CsDyZnTe3 [Cmcm]
functional: LAK
volume: 38.1 Å³/atom
observed: volume = 35.46 Å³/atom (153 K, diffraction)